Computed values

compound, space group, system, lab value, method, remark, result
ZrHfN2I2, "R3m, No. 160", "atomically thin sheet, layer count 1", -, PBE+D3(BJ), doubtful, valence band maximum below the vacuum level 4.98 eV
MoSSe, "P3m1, No. 156", "atomically thin sheet, 5-layer-thick film", "MoSSe (P3m1): optical gap 1.68 eV (film, 1 layer, photoluminescence)", LDA, doubtful: the gap is so narrow that the bands may be crossed or inverted, theoretical E_gap 0.04 eV
chalcopyrite GaCuTe2, -, "(110) slab, d_slab = 6.4 Å", -, r2SCAN, -, average nearest-neighbour interatomic distance 2.546 angstrom; film thickness measured between the outermost atomic centers 4.861 angstrom; closest atom–atom distance 2.515 angstrom
Al3NiPt, "Cm, No. 8", "(11-20) biaxial strain, ε∥ = -0.5%", -, PBEsol, -, lattice parameter a 7.081 angstrom; b lattice parameter 4.124 angstrom; unit-cell parameter c 5.015 angstrom
BiGa2Se4, "P4/nnc, No. 126", "neutral copper in an interstitial position (Cu_i), 28-atom simulation cell", -, r2SCAN, -, max. displacement of host atoms 0.145 angstrom
Sn8CuAu, "C222, No. 21", "(010) slab, d_slab = 6.1 Å", -, PBE, -, surface energy σ 0.27 J/m²
Pd4Se, "P-42_1c, No. 114", "(001) slab, d_slab = 11.3 Å", -, r2SCAN, -, D(E) averaged from about 0.2 eV below to about 0.2 eV above EF 0.606 states/eV per atom
NaCl, I4/mmm, -, "NaCl (rock salt, Fm-3m): density 2.165 g/cm³", PBE, -, lattice parameter a 4.026 angstrom; unit-cell parameter c 5.693 angstrom; calculated density 2.103 g/cm^3; average nearest-neighbour interatomic distance 2.846 angstrom; mean nearest-neighbour (NN) distance of sodium for a coordination number of 6 2.847 angstrom
CuBaF4, "Cmc2_1, No. 36", "(010) slab, d_slab = 7.1 Å", -, RPBE, doubtful, largest local magnetic moment (spin contribution) 0.182 μ_B
CuZr2Se4, "Fd-3m, No. 227", -, -, MACE-MPA-0 (machine-learned potential), -, enthalpy of formation -1.10 eV per atom
InGa2AsSb2, "I-4m2, No. 119", -, -, PBE+D3(BJ), doubtful: it includes the strain energy of another functional's geometry, enthalpy of formation 0.03 eV per atom
zinc blende SiSn, -, "(110) slab, H-terminated 6.4 Å slab", -, PET-OMAD-S (machine-learned potential), -, surface energy referenced to the bulk and molecular H2 0.300 J/m²
WSeTe, "Pnma, No. 62", "atomically thin sheet, 2-layer-thick film", -, HSE06@PBE, -, theoretical min. direct gap 1.552 eV
Ag2Pd, "Immm, No. 71", -, -, AM05, doubtful: it includes the strain energy of another functional's geometry, enthalpy of formation -0.02 eV per atom
GeSi2N4, "P2_1/m, No. 11", -, -, r2SCAN, -, theoretical largest spacing between adjacent energy levels near the Fermi level 4.088 eV; theoretical HOMO-LUMO energy gap ΔEHL 4.088 eV
SnZrSe4, "P2/m, No. 10", "atomically thin sheet, 2-layer-thick film", -, rev-vdW-DF2, "doubtful: the average over energy may be far from the value at the Fermi level itself, and can even change the other way", D(E) averaged from about 0.2 eV below to about 0.2 eV above EF 0.236 states/eV per atom
IrTaSi, "Pnma, No. 62", "(010) slab, d_slab = 5.7 Å", -, optB88-vdW, doubtful: it includes the strain energy of another functional's geometry, surface energy σ 2.93 J/m²
Zn2PI, R3m, "sheet, 1 layer", -, LDA, doubtful, conduction band minimum below the vacuum level 3.66 eV
Al2O3, R3m, "(11-20) surface, 7.6 Å film", Al2O3 (phase not stated): mean surface energy 0.905 J/m² (polycrystal), MACE-MPA-0 (machine-learned potential), -, surface energy σ 1.42 J/m²
NiCoAs2, "P-3m1, No. 164", -, -, PBE, -, lattice parameter a 3.616 angstrom; unit-cell parameter c 5.021 angstrom; calculated density 7.812 g/cm^3; average nearest-neighbour interatomic distance 2.424 angstrom; closest atom–atom distance 2.411 angstrom
Pt2SnS2Se4, -, atomically thin sheet, -, r2SCAN, -, valence band maximum below the vacuum level 6.26 eV
MoPt2-type Ni2V, -, "(001) slab, d_slab = 7.4 Å", -, r2SCAN, -, D(E) averaged from about 0.2 eV below to about 0.2 eV above EF 1.330 states/eV per atom
Zr4C3N, "R-3m, No. 166", "(11-20) slab, d_slab = 6.6 Å", -, LDA, -, D(E) averaged from about 0.2 eV below to about 0.2 eV above EF 0.366 states/eV per atom
α-Fe, -, "(110) slab, d_slab = 3.9 Å", -, LDA, -, D(E) averaged from about 0.2 eV below to about 0.2 eV above EF 1.413 states/eV per atom; spin polarization around the Fermi energy -20.87 %; largest local magnetic moment (spin contribution) 2.363 μ_B